Simulation summary

Rb2NaRhF6 [Fm-3m, #225] by MS1 → atomic volume 15.7 Å³ per atom; vs expt.: volume = 15.31 Å³/atom (diffraction)
SrCaNb2B8 [Immm] by BEEF-vdW → atomic volume 10.9 Å³ per atom